r2SCAN+rVV10 gives Br<sub>3</sub>Cs<sub>2</sub>I<sub>3</sub>Sn (R3m) a V/N of 39.7 Å^3/atom.
DFT-r2SCAN gives Ag<sub>3</sub>F<sub>14</sub>Hf<sub>2</sub> (C2/m) a crystallographic density D<sub>x</sub> of 5.51 g/cm3 and a crystal binding energy relative to isolated atoms of 4.51 eV atom⁻¹.
Measurements on GaSe (P63/mmc) find a density of 5.03 g/cm³ (hexagonal). r2SCAN+rVV10 gives beta-GaSe (P63/mmc) a crystallographic density D<sub>x</sub> of 5.02 g/cm3, an energy relative to competing phases of -90 meV atom⁻¹ and a crystal binding energy relative to isolated atoms of 3.54 eV atom⁻¹.
DFT-HSE06 predicts that LaYO2(C2O4) (Cm) has a net spin moment of 0.00 Bohr magnetons per atom.
r2SCAN+rVV10 predicts that CrNaO<sub>4</sub>Ti (P2<sub>1</sub>/m) has a crystallographic density D<sub>x</sub> of 3.76 g/cm3, an energy relative to competing phases of 34 meV atom⁻¹ and a crystal binding energy relative to isolated atoms of 5.79 eV atom⁻¹.
DFT-r2SCAN predicts that F<sub>6</sub>ScY (P-1) has a formation energy of -4.31 eV atom⁻¹.
DFT-r2SCAN predicts that AgF<sub>6</sub>HfNa (P-6) has a formation energy of -3.20 eV atom⁻¹.
DFT-PBE gives B<sub>4</sub>TaV (P6/mmm) a net spin moment of 0.00 Bohr magnetons per atom.
r2SCAN+U predicts that ScCrF6 (R-3) has a formation energy of -3.66 eV atom⁻¹.
r2SCAN+rVV10 predicts that Al<sub>4</sub>CdSSb<sub>4</sub> (R3m) has a net spin moment of 0.00 Bohr magnetons per atom.
Measurements on AgBiCl6Cs2 (cubic double perovskite, Fm-3m) find a band gap of 2.77 eV (powder, optical absorption). DFT-HSE06 predicts that AgBiCl<sub>6</sub>Cs<sub>2</sub> (P-3m1) has a theoretical band gap of 4.23 eV.
r2SCAN+U predicts that F<sub>6</sub>MnZr (P6<sub>3</sub>/mmc) has a formation energy of -3.60 eV atom⁻¹.